r2SCAN predicts that corundum-type Ti2O3 (+3% uniaxial deformation along [1-100]) has a unit-cell parameter a of 5.211 angstrom, a lattice parameter c of 13.62 angstrom, a density ρ of 4.555 g/cm3, an average nearest-neighbor distance of 2.016 angstrom, a minimum distance from O to its nearest neighbors of 2.011 angstrom and a d_max from O to its first coordination shell of 2.086 angstrom. Experiment gives unstrained Ti2O3 (R-3c) a density of 4.56 g/cm³. Experiment gives unstrained Ti2O3 (corundum, R-3c) a = 5.14, c = 13.66 Å. r2SCAN predicts that In4SbSe3 (space group I4/mmm) ((001)-plane biaxial strain: -0.5%) has a unit-cell parameter a of 5.896 angstrom, a lattice parameter c of 11.82 angstrom, a density ρ of 6.610 g/cm3, an average nearest-neighbor distance of 2.934 angstrom, a minimum distance from Se to its nearest neighbors of 2.909 angstrom and a d_max from Se to its first coordination shell of 2.956 angstrom. HSE06 predicts that chalcopyrite AgAlS2 has a unit-cell parameter a of 5.737 angstrom, a lattice parameter c of 10.38 angstrom, a density ρ of 3.870 g/cm3, an average nearest-neighbor distance of 2.338 angstrom, a minimum distance from Ag to its nearest neighbors of 2.576 angstrom and a d_max from Ag to its first coordination shell of 2.576 angstrom. Measurements on AgAlS2 (I-42d) find a = 5.707, c = 10.28 Å (chalcopyrite, 298 K) and a density of 3.94 g/cm³ (chalcopyrite). PBEsol gives RuPd3Ge2Si2 (space group P4mm) ((001)-plane biaxial strain: -0.75%) a unit-cell parameter a of 3.317 angstrom, a lattice parameter c of 10.38 angstrom, a density ρ of 9.042 g/cm3, an average nearest-neighbor distance of 2.478 angstrom, a minimum distance from Pd to its nearest neighbors of 2.477 angstrom and a d_max from Pd to its first coordination shell of 2.955 angstrom. r2SCAN predicts that NiAs-type NbS (space group P6_3/mmc) (-2.25% uniaxial deformation along [11-20]) has a unit-cell parameter a of 3.302 angstrom, a lattice parameter c of 6.670 angstrom, a density ρ of 6.699 g/cm3, an average nearest-neighbor distance of 2.520 angstrom, a minimum distance from Nb to its nearest neighbors of 2.520 angstrom and a d_max from Nb to its first coordination shell of 2.524 angstrom. In the lab, unstrained NbS (NiAs type, P63/mmc) shows a = 3.33, c = 6.39 Å. HSE06 predicts that K4NiPdS4 (space group C2/m) ((001)-plane biaxial strain: -1.2%) has a unit-cell parameter a of 9.940 angstrom, a b-axis lattice constant of 7.056 angstrom, a lattice parameter c of 7.044 angstrom, a density ρ of 3.205 g/cm3, an average nearest-neighbor distance of 2.648 angstrom and a minimum distance from Pd to its nearest neighbors of 2.367 angstrom. r2SCAN gives Ge2Si2C (space group Imm2) (-3.6% biaxial strain in the (100) plane) a unit-cell parameter a of 3.689 angstrom, a b-axis lattice constant of 3.504 angstrom, a lattice parameter c of 24.99 angstrom, a density ρ of 4.389 g/cm3, an average nearest-neighbor distance of 2.135 angstrom and a minimum distance from Si to its nearest neighbors of 2.029 angstrom. PBEsol predicts that Ti2FeIr2PdZnGa (space group I2_12_12_1) has a unit-cell parameter a of 5.819 angstrom, a b-axis lattice constant of 5.819 angstrom, a lattice parameter c of 12.86 angstrom, a density ρ of 11.86 g/cm3, an average nearest-neighbor distance of 2.579 angstrom and a minimum distance from Zn to its nearest neighbors of 2.588 angstrom. PBEsol gives BaCu2O2 (space group I4_1/amd) a unit-cell parameter a of 5.671 angstrom, a lattice parameter c of 9.973 angstrom, a density ρ of 6.138 g/cm3 and an average nearest-neighbor distance of 1.978 angstrom. Experimentally, it has a = 5.722, c = 10.064 Å (diffraction). HSE06 predicts that Y3ScO6 (space group R-3) (+3% uniaxial deformation along [0001]) has a unit-cell parameter a of 9.333 angstrom, a lattice parameter c of 11.29 angstrom, a density ρ of 4.771 g/cm3, an average nearest-neighbor distance of 2.160 angstrom, a minimum distance from O to its nearest neighbors of 2.115 angstrom and a d_max from O to its first coordination shell of 2.363 angstrom. r2SCAN predicts that HfZrMo4O16 (space group C2) ((001)-plane biaxial strain: +0.5%) has a unit-cell parameter a of 11.56 angstrom, a b-axis lattice constant of 7.896 angstrom, a lattice parameter c of 7.456 angstrom, a density ρ of 5.272 g/cm3, an average nearest-neighbor distance of 1.830 angstrom and a minimum distance from Hf to its nearest neighbors of 2.114 angstrom. HSE06+D3 predicts that C6H18N8O6S2 (space group P-1) (-2.4% biaxial strain in the (001) plane) has a unit-cell parameter a of 6.831 angstrom, a b-axis lattice constant of 6.991 angstrom, a lattice parameter c of 7.887 angstrom, a density ρ of 1.705 g/cm3, an average nearest-neighbor distance of 1.108 angstrom and a minimum distance from N to its nearest neighbors of 1.011 angstrom. PBEsol predicts that TiSe (space group P6_3/mmc) has a unit-cell parameter a of 3.358 angstrom, a lattice parameter c of 6.761 angstrom, a density ρ of 6.381 g/cm3 and an average nearest-neighbor distance of 2.572 angstrom. Experimentally, it has a = 3.566, c = 6.232 Å (NiAs type). HSE06+D3 predicts that C3H12AlN (space group R3m) has a unit-cell parameter a of 9.161 angstrom, a lattice parameter c of 6.566 angstrom, a density ρ of 0.930 g/cm3, an average nearest-neighbor distance of 1.233 angstrom, a minimum distance from C to its nearest neighbors of 1.090 angstrom and a d_max from C to its first coordination shell of 1.093 angstrom. r2SCAN gives Ca2Fe2N3 (space group C2/m) (-2.4% uniaxial strain along [010]) a unit-cell parameter a of 9.905 angstrom, a b-axis lattice constant of 3.184 angstrom, a lattice parameter c of 5.614 angstrom, a density ρ of 4.562 g/cm3, an average nearest-neighbor distance of 2.008 angstrom and a minimum distance from N to its nearest neighbors of 1.799 angstrom. PBEsol gives TiBi2FeO6 (space group R3) a unit-cell parameter a of 5.612 angstrom, a lattice parameter c of 13.57 angstrom, a density ρ of 8.313 g/cm3 and an average nearest-neighbor distance of 2.034 angstrom. PBEsol gives Zr2Ta2FeCo (space group P42_12) a unit-cell parameter a of 6.104 angstrom, a lattice parameter c of 5.234 angstrom, a density ρ of 11.22 g/cm3 and an average nearest-neighbor distance of 2.577 angstrom. r2SCAN gives BaNbO3 (space group Pm-3m) (at a pressure of 12 GPa) a unit-cell parameter a of 4.022 angstrom, a density ρ of 7.101 g/cm3, an average nearest-neighbor distance of 2.178 angstrom and an average Nb-site bond length (6 nearest neighbors) of 2.011 angstrom. In the lab, BaNbO3 (perovskite, Pm-3m) at ambient pressure shows a = 4.093 Å (second of two samples, powder diffraction). r2SCAN+rVV10 predicts that SnPb5O8 (space group P-1) has a unit-cell parameter a of 5.182 angstrom, a b-axis lattice constant of 5.803 angstrom, a lattice parameter c of 8.316 angstrom, a density ρ of 8.599 g/cm3 and an average nearest-neighbor distance of 2.132 angstrom. HSE06+D3 gives C6H12N2PdS4 (space group P-1) (at a pressure of 3 GPa) a unit-cell parameter a of 6.055 angstrom, a b-axis lattice constant of 6.803 angstrom, a lattice parameter c of 7.108 angstrom, a density ρ of 2.377 g/cm3, an average nearest-neighbor distance of 1.271 angstrom and a minimum distance from Pd to its nearest neighbors of 2.295 angstrom. As measured, C6H12N2PdS4 (P-1) has a = 6.482, b = 7.034, c = 7.68 Å (295 K, X-ray diffraction, on the paper's own axes). HSE06+D3 gives C16H12N8Se2 (space group P-1) (at 3 GPa) a unit-cell parameter a of 5.329 angstrom, a b-axis lattice constant of 7.129 angstrom, a lattice parameter c of 9.518 angstrom, a density ρ of 2.232 g/cm3, an average nearest-neighbor distance of 1.191 angstrom and a minimum distance from H to its nearest neighbors of 1.029 angstrom. r2SCAN gives NiSiP2 (space group P-4m2) (P-4m2 atomic arrangement) a unit-cell parameter a of 3.473 angstrom, a lattice parameter c of 5.517 angstrom, a density ρ of 3.712 g/cm3 and an average nearest-neighbor distance of 2.205 angstrom. PBEsol gives Ca3YTe4 (space group Cmmm) a unit-cell parameter a of 8.828 angstrom, a b-axis lattice constant of 12.45 angstrom, a lattice parameter c of 4.381 angstrom, a density ρ of 4.963 g/cm3 and an average nearest-neighbor distance of 3.095 angstrom. r2SCAN predicts that ordered SnTe0.2Se0.8 (space group C2/m) (at a pressure of 3 GPa) has a unit-cell parameter a of 14.01 angstrom, a b-axis lattice constant of 4.235 angstrom, a lattice parameter c of 10.35 angstrom, a density ρ of 6.436 g/cm3 and an average nearest-neighbor distance of 2.945 angstrom. PBEsol gives CaCePd2As2 (space group P-3m1) a unit-cell parameter a of 4.299 angstrom, a lattice parameter c of 7.603 angstrom, a density ρ of 7.409 g/cm3 and an average nearest-neighbor distance of 2.683 angstrom. r2SCAN predicts that Ca6Mg2CN (space group P4/mmm) (at a pressure of 1 GPa) has a unit-cell parameter a of 5.052 angstrom, a lattice parameter c of 10.06 angstrom, a density ρ of 2.038 g/cm3, an average nearest-neighbor distance of 2.709 angstrom, a minimum distance from Mg to its nearest neighbors of 3.554 angstrom and a d_max from Mg to its first coordination shell of 3.575 angstrom. HSE06 predicts that Cs6GaBAs4 (space group C2) has a unit-cell parameter a of 10.84 angstrom, a b-axis lattice constant of 10.15 angstrom, a lattice parameter c of 9.954 angstrom, a density ρ of 3.775 g/cm3, an average nearest-neighbor distance of 2.829 angstrom and a cell angle beta (conventional cell) of 108.9 deg. HSE06 gives CaRhO6Br (space group P312) a unit-cell parameter a of 5.012 angstrom, a lattice parameter c of 5.033 angstrom, a density ρ of 4.837 g/cm3, an average nearest-neighbor distance of 1.888 angstrom, a minimum distance from Ca to its nearest neighbors of 2.370 angstrom and a d_max from Ca to its first coordination shell of 2.370 angstrom. HSE06 predicts that Mg4ZnCdO6 (space group C2) has a unit-cell parameter a of 5.312 angstrom, a b-axis lattice constant of 9.151 angstrom, a lattice parameter c of 5.292 angstrom, a density ρ of 5.093 g/cm3, an average nearest-neighbor distance of 2.079 angstrom and a cell angle beta (conventional cell) of 109.9 deg. HSE06+D3 gives C4H20Cl6Ir2O6 (space group P-1) (-3% uniaxial deformation along [100]) a unit-cell parameter a of 6.918 angstrom, a b-axis lattice constant of 7.440 angstrom, a lattice parameter c of 8.691 angstrom, a density ρ of 3.047 g/cm3, an average nearest-neighbor distance of 1.286 angstrom and a minimum distance from C to its nearest neighbors of 1.081 angstrom. Experiment gives C4H20Cl6Ir2O6 (P-1) a = 7.144, b = 7.488, c = 8.636 Å (single crystal, 100 K, single-crystal X-ray diffraction, on the paper's own axes). r2SCAN predicts that ScInSi2O7 (space group Imma) has a unit-cell parameter a of 6.584 angstrom, a b-axis lattice constant of 6.690 angstrom, a lattice parameter c of 9.358 angstrom, a density ρ of 5.284 g/cm3, an average nearest-neighbor distance of 1.852 angstrom and a minimum distance from Si to its nearest neighbors of 1.780 angstrom. r2SCAN+D3(BJ) gives Sb2Te3 (space group R-3m) a unit-cell parameter a of 4.300 angstrom, a lattice parameter c of 58.95 angstrom, a density ρ of 6.612 g/cm3, an average nearest-neighbor distance of 3.037 angstrom, a minimum distance from Sb to its nearest neighbors of 3.011 angstrom and a d_max from Sb to its first coordination shell of 3.153 angstrom. Experiment gives Sb2Te3 (rhombohedral, R-3m) a density of 6.5 g/cm³.